Simulation summary

SnHf2S2Se4 in P3m1
functional: r²SCAN+rVV10
atomic volume: 24.5 Å³/atom

InNi₂U in Fm-3m, no. 225, under biaxial strain of +1.2% in the (001) plane
functional: HISS
atomic volume: 17.5 Å³/atom

Si₅CSn₄ in R3m, no. 160, under biaxial strain of +0.5% in the (11-20) plane
functional: PET-OMAD-S (machine-learned potential)
atomic volume: 23.3 Å³/atom

Sn₂In₃IrScY₂ in Amm2, no. 38
functional: GGA-PBEsol
atomic volume: 22.8 Å³/atom

BiGaSe₄ in Cmmm, no. 65
functional: SCAN+rVV10
remark: doubtful: it relaxed to a cell whose proportions differ from the given one's by over 8%
atomic volume: 26.7 Å³/atom

HI₃ in P2₁/m, no. 11, at p = 3 GPa
functional: HSE06+D3
atomic volume: 30.7 Å³/atom

PdCo₂CrN in P4/mmm, no. 123
functional: PET-OMat-S (machine-learned potential)
atomic volume: 11.1 Å³/atom

Cs3RbSe2 in P-4m2
functional: r²SCAN
atomic volume: 48.6 Å³/atom

Cu₂ScYTe₄ in P2/m, no. 10
functional: AM05
atomic volume: 26.2 Å³/atom

Bi₂GaSr in P4/mmm, no. 123
functional: GGA-PBEsol
atomic volume: 28.5 Å³/atom

SrPbO3 in Imma
functional: HSEsol
atomic volume: 14.3 Å³/atom
experiment: SrPbO3 (Pnma): volume 14.54 Å³/atom (diffraction)

SnSi₅C₃Ge₃ in P3m1, no. 156
functional: rSCAN
atomic volume: 15.7 Å³/atom

NiCoCr₆Nb₂Ta₂ in P2/m, no. 10
functional: HSEsol
atomic volume: 12.9 Å³/atom

Hf4MnRh3 in P4/mmm, +0.8% uniaxial strain along [110]
functional: r²SCAN
atomic volume: 16.8 Å³/atom

In2B5P3As4 in R3m, at 3 GPa
functional: GGA-PBEsol
atomic volume: 15.3 Å³/atom

Zn₂Co₃B₂ in Cmmm, no. 65, alternating spin-up and spin-down (001) planes
functional: HSE
remark: doubtful: the cell isn't fully relaxed
atomic volume: 10.3 Å³/atom

CsLiTeBr4Cl2 in C2, at 4 GPa
functional: GGA-PBEsol
atomic volume: 28.9 Å³/atom

TiZr₂S₂Se₄ in P3m1, no. 156, under biaxial strain of -2% in the (0001) plane
functional: r²SCAN+D3(BJ)
atomic volume: 22.7 Å³/atom

IrSrBa₂Se₆ in Fm-3m, no. 225
functional: PET-OMat-S (machine-learned potential)
atomic volume: 30.5 Å³/atom

Pt₂BaP in I4₁/amd, no. 141, under biaxial strain of +3% in the (110) plane
functional: HSE
atomic volume: 26.6 Å³/atom

Ta₂Mg₄O₉ in P3c1, no. 158
functional: MACE-MPA-0 (machine-learned potential)
atomic volume: 11.2 Å³/atom
experiment: Ta2Mg4O9 (P-3c1): volume 10.82 Å³/atom (diffraction)

MnAl6 in Cmcm, -2.25% uniaxial strain along [001]
functional: TM
atomic volume: 14.6 Å³/atom

AlY₃La₄O₁₂ in P-1, no. 2
functional: GGA-PBEsol
atomic volume: 14.0 Å³/atom

NiPdPt₂Co₂ in P4mm, no. 99, under biaxial strain of +1.5% in the (001) plane
functional: GGA-PBEsol
atomic volume: 13.0 Å³/atom

C₄H₃P₃ in Pc, no. 7
functional: rVV10
atomic volume: 15.2 Å³/atom

AlInIr₄Mn₂ in P4/mmm, no. 123
functional: GGA-PBEsol
atomic volume: 14.3 Å³/atom

NbSrNO₂ in P4/mmm, no. 123
functional: vdW-DF3-opt2
atomic volume: 13.2 Å³/atom

C3H3BrN2S3 in P21/m
functional: HSE06+D3
atomic volume: 17.3 Å³/atom

CS₂ in Cmce, no. 64, at p = 4 GPa
functional: r²SCAN+D3(BJ)
atomic volume: 19.9 Å³/atom

Cd₄MgO₅ in I4/m, no. 87, -1% uniaxial deformation along [100]
functional: GGA-PBEsol
atomic volume: 12.3 Å³/atom

Be₄RbAs₃ in P4/mmm, no. 123
functional: AM05
atomic volume: 17.8 Å³/atom

Hf6N6TeS2 in P-31m
functional: AM05
atomic volume: 14.7 Å³/atom